DFT results

PBEsol gives CuPt-ordered GaP₀.₅As₀.₅ in R3m, no. 160 a V/N of 21.3 Å3/atom.

PBE predicts that Co2Pd in P-3m1 (+1.5% uniaxial strain along [0001], other dimensions held) has a DOS within ~0.2 eV of E_F of 0.908 states/eV per atom, an avg. Fermi velocity v_F of 3.611 10⁵ m/s, a spin polarization around the Fermi energy of -61.79 %, a largest local spin magnetic moment μ_spin of 1.810 Bohr magnetons, a strain energy E_s of 2.781 meV per atom and an applied uniaxial stress (σ > 0 for tension) of 4.881 GPa.

vdW-DF-C09 gives stage-2 LiC₁₂ (under uniaxial strain of -1.2% in the [1-100] direction) a DOS within ~0.4 eV of E_F of 0.126 states/eV per atom.

HSE06 predicts that a freestanding sheet of ordered AlSe₀.₅S₀.₅ (under an in-plane biaxial strain of +1.5%) has an electron affinity of 3.76 eV.

SevenNet-l3i5 (machine-learned potential) predicts that Ca₃TiCAs₂ in P-6m2, no. 187 (pressure: 4 GPa) (remark: not the ground state) has a V/N of 21.6 Å3/atom.

Measurements on CsCaBr3 (Pm-3m) find a density of 3.72 g/cm³ (Eu2+-doped). Measurements on CsCaBr3 (Pm-3m) at ambient pressure find a = 5.69 Å. r2SCAN gives cubic perovskite cesium calcium bromide (pressure: 1.5 GPa) a lattice parameter along the a axis of 5.603 Å, a mass density of 3.896 g cm⁻³, an average nearest-neighbour interatomic distance of 3.034 Å, a minimum first-shell distance around Br of 2.802 Å, a maximum first-shell Br–neighbour separation r_max of 2.802 Å and a volumetric change of -5.635 %.

PW91 predicts that PbZnSeTe in R3m, no. 160 has a CBM effective mass of 0.22 mₑ.

PBEsol gives Pt₃NiGe₂Si₂ in Pm, no. 6 a V/N of 14.9 Å3/atom.

PET-OMat-S (machine-learned potential) gives CsCl-type InLa in Pm-3m a V/N of 31.1 Å3/atom.

rev-vdW-DF2 predicts that PtZnO₂ in P4/nmm, no. 129 ((001) plane strained biaxially by -2.25%) has an out-of-plane strain ε_⊥ for the (001) orientation of 1.858 %.

Experimentally, CsAu (Pm-3m) has a density of 7.065 g/cm³ (CsCl type) and a = 4.262 Å (diffraction). r2SCAN predicts that CsCl-type cesium auride has a mass density of 6.988 g cm⁻³, an average nearest-neighbour interatomic distance of 3.706 Å, a lattice parameter along the a axis of 4.280 Å and a mean distance d_avg of the 8 nearest atoms from the Au site of 3.706 Å.

GFN1-xTB (tight binding) gives ordered In₀.₅Ga₀.₅P₀.₅As₀.₅ in R3m, no. 160 a V/N of 24.4 Å3/atom.